Simulation summary

Compound & Space group & System & Functional & V/N [Å³/atom] & observed \\
\hline
Sc3Si & Pm-3m & - & GGA-PBEsol & 19.2 & - \\
LaFeGe3 & I4mm & -0.75% biaxial strain in the (001) plane & GGA-PBEsol & 18.1 & unstrained LaFeGe3 (I4mm): volume = 19.01 Å³/atom (295 K, diffraction) \\
triclinic ordered AgZnAl0.5In0.5Se3 & P1 & - & r²SCAN+D3(BJ)-ATM & 24.7 & - \\
orthorhombic TaVN2 & Pmn2_1 & - & rMS-RPBEl & 12.0 & - \\